Computed values

compound; symmetry; system; functional; result; lab value
3R-silver indium oxide; -; -0.5% equibiaxial strain in (0001); DFT (PBEsol); "elastic stiffness coefficient c33 327.7 GPa; elastic stiffness coefficient c44 10.66 GPa; total energy per atom referenced to zero strain 0.631 meV atom⁻¹; average in-plane stress (tensile positive) -0.989 GPa; Hill-averaged Poisson ratio 0.386"; -
AlBP2; P3m1; -; DFT (PBEsol); "elastic stiffness coefficient c33 303.3 GPa; elastic stiffness coefficient c44 54.47 GPa; Hill-averaged Poisson ratio 0.229; calculated Vickers hardness (empirical relation) 10.80 GPa; polycrystalline longitudinal sound velocity 8.807 km s⁻¹; shear sound speed (polycrystalline) 5.221 km s⁻¹"; -
Hf2NbC2N; P3m1; -; r2SCAN meta-GGA; "elastic stiffness coefficient c33 498.5 GPa; elastic stiffness coefficient c44 201.3 GPa; orientationally averaged unscreened plasma frequency 4.518 eV; bare in-plane plasma frequency ω_p,ab 4.982 eV; ħω_p,c 3.404 eV; bulk resistivity × MFP, directional mean 15.82 10⁻¹⁶ Ω m²"; -
MoNbAlC; P6̄m2, no. 187; -; DFT (PBEsol); "elastic stiffness coefficient c33 322.0 GPa; elastic stiffness coefficient c44 149.9 GPa; Hill-averaged Poisson ratio 0.231; polycrystalline longitudinal sound velocity 7.262 km s⁻¹; shear sound speed (polycrystalline) 4.294 km s⁻¹; Debye temperature from elastic wave velocities 592.0 K"; -
CaAl2Si2-type BaCd₂As₂; -; -; DFT (PBEsol); "elastic stiffness coefficient c33 85.46 GPa; elastic stiffness coefficient c44 23.57 GPa; Hill-averaged Poisson ratio 0.268; polycrystalline longitudinal sound velocity 3.747 km s⁻¹; shear sound speed (polycrystalline) 2.110 km s⁻¹; Debye temperature from elastic wave velocities 233.8 K"; -
MgZnTe₂; P4̄m2, no. 115; -; DFT (PBEsol); "elastic stiffness coefficient c33 59.97 GPa; elastic stiffness coefficient c44 20.27 GPa; Hill-averaged Poisson ratio 0.335; polycrystalline longitudinal sound velocity 3.718 km s⁻¹; shear sound speed (polycrystalline) 1.852 km s⁻¹; Debye temperature from elastic wave velocities 197.9 K"; -
wurtzite zinc sulfide; P6₃mc, no. 186; +0.5% [0001] uniaxial strain; DFT (PBEsol); "elastic stiffness coefficient c33 150.6 GPa; elastic stiffness coefficient c44 28.30 GPa; total energy per atom referenced to zero strain 0.086 meV atom⁻¹; uniaxial stress (tension positive) 0.614 GPa; Hill-averaged Poisson ratio 0.311; polycrystalline longitudinal sound velocity 5.424 km s⁻¹"; "unstrained ZnS (P63mc): C33 140 GPa (single crystal, ultrasonic), C44 28.6 GPa, Poisson's ratio 0.31 (single crystal); unstrained ZnS (phase not stated): longitudinal speed of sound 5.51 km/s"
xenotime-type lutetium arsenate; -; -; DFT (PBEsol); "elastic stiffness coefficient c33 340.4 GPa; elastic stiffness coefficient c44 69.12 GPa; Hill-averaged Poisson ratio 0.309; polycrystalline longitudinal sound velocity 5.818 km s⁻¹; shear sound speed (polycrystalline) 3.058 km s⁻¹; Debye temperature from elastic wave velocities 436.8 K"; -
HfWMoC₃; P3m1, no. 156; -; DFT (PBEsol); "elastic stiffness coefficient c33 502.3 GPa; elastic stiffness coefficient c44 203.6 GPa; orientationally averaged unscreened plasma frequency 5.272 eV; bare in-plane plasma frequency ω_p,ab 5.356 eV; ħω_p,c 5.099 eV; bulk resistivity × MFP, directional mean 8.866 10⁻¹⁶ Ω m²"; -
Nb₂W₂C₃; I4/mmm, no. 139; -; DFT (PBEsol); "elastic stiffness coefficient c33 591.9 GPa; elastic stiffness coefficient c44 135.9 GPa; Hill-averaged Poisson ratio 0.260; polycrystalline longitudinal sound velocity 6.734 km s⁻¹; shear sound speed (polycrystalline) 3.834 km s⁻¹; Debye temperature from elastic wave velocities 557.7 K"; -
chromium disilicide (CrSi₂); P6₄22, no. 181; -; DFT (PBEsol); "elastic stiffness coefficient c33 439.1 GPa; elastic stiffness coefficient c44 160.2 GPa; Hill-averaged Poisson ratio 0.187; polycrystalline longitudinal sound velocity 9.167 km s⁻¹; shear sound speed (polycrystalline) 5.689 km s⁻¹; Debye temperature from elastic wave velocities 825.1 K"; C33 385.2 GPa (single crystal), C44 149.1 GPa (single crystal), Poisson's ratio 0.16 (single crystal), Debye temperature 793 K (single crystal, from elastic constants, from the single-crystal elastic constants of Nakamura)
TiTaWC₃; I4mm, no. 107; -; DFT (PBEsol); "elastic stiffness coefficient c33 704.5 GPa; elastic stiffness coefficient c44 173.8 GPa; orientationally averaged unscreened plasma frequency 6.107 eV; bare in-plane plasma frequency ω_p,ab 6.946 eV; ħω_p,c 3.922 eV; bulk resistivity × MFP, directional mean 9.422 10⁻¹⁶ Ω m²"; -